When SrGaSnH (P3m1) is calculated with PBEsol, the compression modulus is 44 GPa.
When Y2InN3 (P-3m1) is calculated with PBE, the compression modulus is 157 GPa.
We ran PET-OMAD-S (machine-learned potential) on boron thiophosphate (I-4) and found that its compression modulus is 43 GPa.
We ran r2SCAN on PtCuAl2 (P3m1) and found that its compression modulus is 139 GPa.
We ran PBEsol on Ti2MoRu (P4/mmm) and found that its compression modulus is 209 GPa.
We ran MACE-MPA-0 (machine-learned potential) on WSiC2 (P3m1) and found that its compression modulus is 166 GPa.
We ran SCAN on rock-salt rubidium fluoride (Fm-3m) and found that its compression modulus is 32 GPa. Measurements on it find a bulk modulus of 27.7 GPa.
When TiMo2 (I4/mmm) is calculated with PBE, the compression modulus is 194 GPa.
When Hf2TiCN2 (P3m1) is calculated with PBEsol, the compression modulus is 265 GPa.
When TiMo2Pt (P42/mmc) is calculated with PBEsol, the compression modulus is 250 GPa.
We ran PET-OMAD-S (machine-learned potential) on Sr2MoWO8 (I-4) and found that its compression modulus is 69 GPa.
We ran PBEsol on delafossite ScCuO2 (R-3m) and found that its compression modulus is 150 GPa.
When BaAlGeH (P3m1) is calculated with PET-OMAD-S (machine-learned potential), the compression modulus is 47 GPa.
We ran PBEsol on wurtzite beryllia (under biaxial strain of -1% in the (0001) plane) and found that its compression modulus is 233 GPa. Measurements on unstrained BeO (wurtzite (B4), P63mc) find a bulk modulus of 249 GPa (300 K, ultrasonic).
We ran PET-OMAD-S (machine-learned potential) on TiMoN2 (P-6m2) and found that its compression modulus is 297 GPa.
When Ga3AlSb4 (R3m) is calculated with PBEsol, the compression modulus is 52 GPa.
When CsRbF2 (P4/mmm) is calculated with PBEsol, the compression modulus is 27 GPa.
When TiTaWAl5 (P4/mmm) is calculated with PET-OMAD-S (machine-learned potential), the compression modulus is 131 GPa.
When Ca3NSb (Pm-3m) (+2.4% [001] uniaxial strain) is calculated with PBEsol, the compression modulus is 58 GPa.
When InGa2AlAs4 (P-4m2) is calculated with PET-OMAD-S (machine-learned potential), the compression modulus is 62 GPa.
When HfWVC2 (R3m) is calculated with r2SCAN, the compression modulus is 250 GPa.
When Cu (Fm-3m) is calculated with LDA, the compression modulus is 199 GPa. In experiments on it, the bulk modulus is 140 GPa (cold-drawn).
When ZrWN (P3m1) is calculated with PBEsol, the compression modulus is 247 GPa.
We ran PET-OMAD-S (machine-learned potential) on VTaNbC3 (I4mm) and found that its compression modulus is 287 GPa.